First-principles data

PET-OMAD-S (machine-learned potential) predicts that cubic ZrO2 [Fm-3m] (at 12 GPa) has a volume per atom of 10 Å³/atom. Experiment gives ZrO2 (Fm-3m) at ambient pressure a volume of 11.34 Å³/atom (diffraction).

GGA-PBE predicts that orthorhombic ZnFeNiO4 [Imma] (ε_biax = -0.5% in the (100) plane) has a volume per atom of 10 Å³/atom.

r²SCAN gives trigonal magnesium germanium nitride [P3m1] (ε_biax = +2% in the (0001) plane) a volume per atom of 12 Å³/atom.

revPBE predicts that trigonal Al3PAs2 [P3m1] has a volume per atom of 23 Å³/atom.

PET-OMat-S (machine-learned potential) predicts that rhombohedral Hf2Zr2C3N [R-3m] (ε_biax = -2.4% in the (0001) plane) has a volume per atom of 12 Å³/atom.

rev-vdW-DF2 gives hexagonal Al2PBr [P-6m2] (under 2 GPa pressure) a volume per atom of 24 Å³/atom.

GGA-PBE predicts that monoclinic Y3Sc2InN6 [P2/m] (under uniaxial strain of +0.75% in the [100] direction) has a volume per atom of 14 Å³/atom.

EAM (force field) predicts that CsCl-type ZrCu (ε_biax = -1.5% in the (001) plane) has a volume per atom of 16 Å³/atom.

GGA-PBE gives orthorhombic CoAuSn8 [C222] a volume per atom of 25 Å³/atom.

SevenNet-l3i5 (machine-learned potential) gives 15R-silicon carbide a volume per atom of 10 Å³/atom. In experiments on SiC (P3m1), the volume is 10.33 Å³/atom (diffraction).

r²SCAN predicts that cubic Ag2KInF6 [Fm-3m] has a volume per atom of 18 Å³/atom.

GGA-PBEsol predicts that monoclinic TaNbCN [Pm] (ε_biax = +2% in the (001) plane) has a volume per atom of 11 Å³/atom.

CHGNet 0.3.0+D3(BJ) (machine-learned potential) predicts that hexagonal WSeTe [P63mc] has a volume per atom of 22 Å³/atom.

r²SCAN gives hexagonal germanium selenide [P63mc] a volume per atom of 28 Å³/atom. Experimentally, GeSe (Pnma) has a volume of 22.57 Å³/atom (diffraction).

PET-OMAD-S (machine-learned potential) gives R8 silicon (under 2.5 GPa pressure) a volume per atom of 17 Å³/atom. In the lab, Si (Fd-3m) at ambient pressure shows a volume of 20.02 Å³/atom (298 K, diffraction).

PET-OMat-S (machine-learned potential) gives trigonal CoCuAl3 [P3m1] a volume per atom of 14 Å³/atom.